Simulation summary

Task: estimate the PET-OMAD-S (machine-learned potential) result for Ga2PSb (Cm, no. 8).
Answer: E_form -0.22 eV per atom

Task: estimate the r2SCAN result for CsNbO3 (R3m).
Answer: lattice parameter a 5.998 Å, lattice constant c 7.407 Å, ρ_calc 5.909 g/cm^3, nearest-neighbor distance averaged over all atoms 2.067 Å and average distance between Cs and its 12 nearest neighbours 3.014 Å

Task: estimate the TPSS result for MoCo (P4/mmm) (-1% biaxial strain in the (001) plane).
Answer: average volume per atom 12.6 Å^3/atom

Task: estimate the r2SCAN result for CaAl3Zn (I4mm, no. 107).
Answer: ρ_calc 3.141 g/cm^3, nearest-neighbor distance averaged over all atoms 2.666 Å, lattice parameter a 4.162 Å, lattice constant c 11.38 Å and mean distance between the Al site and its first-shell neighbors 2.767 Å

Task: estimate the LDA result for PtAg2 (Cmcm, no. 63).
Answer: calculated bandgap 0.00 eV

Q: What does optB88-vdW give for YNbS4 (P2/c, no. 13)?
A: The directionally averaged hole effective mass (harmonic mean) is 0.462 m_0.

Q: What does HSE06 give for Y2Cu2Te (P-6m2, no. 187)?
A: The E_form is -0.78 eV per atom.

Task: estimate the WC result for BaCaLaNbO6 (I-4) (remark: doubtful).
Answer: directionally averaged hole effective mass (harmonic mean) 2.474 m_0

Q: What does vdW-DF-cx give for CaCdO2 (P4/mmm, no. 123)?
A: The average volume per atom is 13.3 Å^3/atom.

Task: estimate the PET-OMAD-S (machine-learned potential) result for Cd2SiGeP4 (I-4).
Answer: transverse sound velocity vt of the polycrystalline aggregate 2.864 km s⁻¹ and Debye temperature from elastic constants 342.4 K

Q: What does LDA+SOC give for MgGeAs2 (I-42d) (at 1.5 GPa) (remark: without LO-TO splitting)?
A: The highest phonon wavenumber at q = 0 (without LO–TO splitting) is 305 cm⁻¹.

Q: What does PBEsol give for Ti2Ga (Immm, no. 71)?
A: The calculated bandgap is 0.00 eV.

Task: estimate the HSE06 result for CaIrN (P42/mmc) (remark: doubtful: it relaxed to a cell whose proportions differ from the given one's by over 8%).
Answer: softest optical mode frequency at q = 0 (negative if unstable) 64.86 cm⁻¹

Task: estimate the GFN1-xTB (tight binding) result for rock-salt InN (Fm-3m) (-1.6% biaxial strain in the (110) plane).
Answer: average volume per atom 14.0 Å^3/atom
Measurements on unstrained InN (P63mc) find a volume of 15.39 Å³/atom (diffraction).

Q: What does r²SCAN0+SOC give for Ga2AlBP4 (R3m, no. 160) (on the lattice of Ga2AlBAs4)?
A: The calculated bandgap is 2.18 eV.

Q: What does EAM (force field) give for Ti5Mo3 (Im-3m, no. 229)?
A: The average volume per atom is 16.7 Å^3/atom.

Q: What does LDA give for Ta3Ti2 (I4/mmm)?
A: The electronic DOS in a window of about ±0.2 eV centered on the Fermi energy is 1.948 states/eV per atom.

Q: What does r2SCAN give for LiSH (Ama2, no. 40)?
A: The largest normal-mode wavenumber at the simulation cell's Brillouin-zone center is 2680 cm⁻¹.

Q: What does LDA give for AgCr4NiS8 (F-43m, no. 216) (on the lattice of AgCr4NiSe8) (remark: doubtful)?
A: The maximum local spin moment is 2.712 μB.

Task: estimate the r2SCAN result for SnSi7 (Pmm2, no. 25) (at 1 GPa).
Answer: average volume per atom 21.4 Å^3/atom

Q: What does LDA give for Ti5Fe (P4/mmm, no. 123)?
A: The electronic DOS in a window of about ±0.2 eV centered on the Fermi energy is 1.165 states/eV per atom.

Task: estimate the HSE06 result for InFeB2O6 (R-3, no. 148) (+2% uniaxial strain along [11-20], other dimensions held) (remark: not the ground state).
Answer: softest optical mode frequency at q = 0 (negative if unstable) 175.3 cm⁻¹

Task: estimate the LDA result for K4IClBr2 (I-4, no. 82) (+1.5% biaxial strain in the (001) plane).
Answer: calculated smallest valence-to-conduction band gap at the same k-point 3.676 eV

Task: estimate the r2SCAN result for Ti2Rh2AsP (P-4m2, no. 115) (remark: doubtful).
Answer: static relative permittivity 24.3